When monoclinic BePb3SSe3 [Cm] is calculated with rSCAN (remark: doubtful: it includes the strain energy of another functional's geometry), the ΔEf is -0.62 eV atom⁻¹.

When CClN [Pmmn] (at 3 GPa) is calculated with PBEsol+D3(BJ), the calculated lowest direct bandgap is 5.395 eV.

When tetragonal Pb4Au3Ba2As [P-4m2] is calculated with GGA-PBEsol (remark: doubtful), the N(E) within ~0.2 eV of EF is 0.477 states/eV per atom.

In the lab, unstrained Cs2SiF6 (Fm-3m) shows a volume of 19.52 Å³/atom (diffraction). When cubic Cs2SiF6 [Fm-3m] (under biaxial strain of +1% in the (111) plane) is calculated with PET-OMat-S (machine-learned potential), the mean atomic volume is 20.8 Å³/atom.

When orthorhombic GaTlLi2Se4 [Aem2] is calculated with OFR2 (remark: doubtful: it includes the strain energy of another functional's geometry), the ΔE relative to the I-4 configuration is 29.54 meV per atom.

We ran GGA-PBEsol on NbP [Pnma] and found that its elastic Debye temperature θD is 536.7 K.

We ran HSE on orthorhombic Pt5Re3 [Cmmm] (remark: doubtful: it includes the strain energy of another functional's geometry) and found that its ΔEf is 0.03 eV atom⁻¹.

When tetragonal Al5ScLu4 [P4/mmm] is calculated with PET-OMat-S (machine-learned potential), the incompressibility is 69 GPa.

When monoclinic Al4CuRu [C2/m] is calculated with GGA-PBEsol, the ΔEf is -0.36 eV atom⁻¹.

In the lab, unstrained InF3 (R-3c) shows a = 5.41, c = 14.377 Å (diffraction). We ran GGA-PBEsol on rhombohedral InF3 [R-3c] (under biaxial strain of +1.5% in the (0001) plane) (remark: doubtful) and found that its unit-cell parameter a is 5.425 angstrom and its c-axis lattice parameter is 14.42 angstrom.

When monoclinic GaBr2I [C2/m] is calculated with r2SCAN+D3(BJ), the ΔEf is -1.02 eV atom⁻¹.

Experimentally, BiNbO4 (P-1) has an optical gap of 3.36 eV (at an unstated temperature, by diffuse reflectance, on a polycrystal). We ran DSH on BiNbO4 [I41/amd] and found that its calculated lowest direct bandgap is 5.149 eV.

When hexagonal NiRu2Mo3 [P-6m2] is calculated with GGA-PBEsol, the mean atomic volume is 13.9 Å³/atom.

We ran r²SCAN on monoclinic Cr2V2C3 [C2/m] (under biaxial strain of +0.5% in the (001) plane) and found that its N(E) within ~0.2 eV of EF is 0.647 states/eV per atom, its E(ε) − E(0) is 0.746 meV per atom and its direction-averaged in-plane stress σip (positive for tension) is 2.529 GPa.

When cubic NpAs [Fm-3m] is calculated with HSE, the calculated Eg is 0.00 eV.

In experiments on UAs (NaCl type, Fm-3m), the ordered moment is 2.1 μB (for U, type f1 magnetic phase, neutron diffraction). When B2 UAs is calculated with HSE03, the N(E) within ~0.2 eV of EF is 0.549 states/eV per atom, the spin polarisation near the Fermi level is 81.95 % and the maximum atom-resolved spin moment is 2.523 μ_B.

We ran GGA-PBEsol on monoclinic HfBaAs2O8 [C2/m] and found that its calculated lowest direct bandgap is 3.938 eV.

We ran GGA-PBEsol on NaCrTe2 [R-3m] and found that its lowest Γ-point phonon frequency excluding acoustic modes (imaginary reported as negative) is -66.61 cm⁻¹.

We ran rev-vdW-DF2 on NaZnI3 [C2/m] and found that its ΔEf is -1.06 eV atom⁻¹.

When Mn5Ge [R32] is calculated with r²SCAN (remark: not the ground state; doubtful), the G_VRH is 57.35 GPa, the Young's modulus E in the Hill approximation is 138.7 GPa, the elastic tensor component C11 is 141.9 GPa, the elastic tensor component C12 is 53.53 GPa, the elastic tensor component C13 is 38.30 GPa and the elastic tensor component C33 is 171.3 GPa.

When hexagonal MoV2Se6 [P-6m2] is calculated with HSE, the maximum atom-resolved spin moment is 1.274 μ_B.

We ran rev-vdW-DF2 on hexagonal B2Br3I3 [P-6] (3 GPa) and found that its mean atomic volume is 28.3 Å³/atom.

In experiments on unstrained HfSe2 (P-3m1), the band gap is 1.0 eV (295 K, scanning tunnelling spectroscopy). We ran LDA on CdI2-type HfSe2 (+4.5% uniaxial deformation along [1-100], cell otherwise fixed) and found that its calculated Eg is 0.45 eV.

We ran MS-PBEl on orthorhombic Y4SiGeTe2 [Imma] (Imma atomic arrangement with 62% mixed pairs) and found that its N(E) within ~0.4 eV of EF is 0.266 states/eV per atom.

When orthorhombic SnC6Si [Amm2] is calculated with GGA-PBEsol (remark: without LO-TO splitting), the highest optical phonon frequency at Γ is 1646 cm⁻¹.

We ran PBEsol+SOC on tetragonal PbRh2Cr [I4/mmm] (under biaxial strain of -1% in the (001) plane) and found that its N(E) within ~0.4 eV of EF is 0.632 states/eV per atom, its maximum atom-resolved spin moment is 2.916 μ_B and its maximum absolute m_orb over all atomic sites is 0.004 μ_B.

When monoclinic TaOBr2I [C2/m] is calculated with rev-vdW-DF2, the ΔEf is -1.64 eV atom⁻¹.

We ran GGA-PBEsol on cubic Co4ZnMgS8 [F-43m] (under biaxial strain of -2% in the (111) plane) and found that its mean atomic volume is 15.4 Å³/atom.

When unstrained WBi2O6 (Pca21) is measured, the volume is 13.55 Å³/atom (diffraction). We ran PET-OMat-S (machine-learned potential) on orthorhombic WBi2O6 [Aea2] (under biaxial strain of -1.5% in the (001) plane) and found that its mean atomic volume is 14.1 Å³/atom.

When orthorhombic In5PAs3Sb [Imm2] is calculated with PET-OMAD-S (machine-learned potential), the lowest Γ-point phonon frequency excluding acoustic modes (imaginary reported as negative) is 36.33 cm⁻¹.

We ran r²SCAN on rhombohedral Zr4N3 [R3m] (under biaxial strain of +0.8% in the (0001) plane) and found that its mean atomic volume is 14.0 Å³/atom.

When PdHF6 [C2/m] (+1.5% biaxial strain in the (001) plane) is calculated with optB88-vdW, the E(ε) − E(0) is 0.788 meV per atom and the direction-averaged in-plane stress σip (positive for tension) is 0.690 GPa.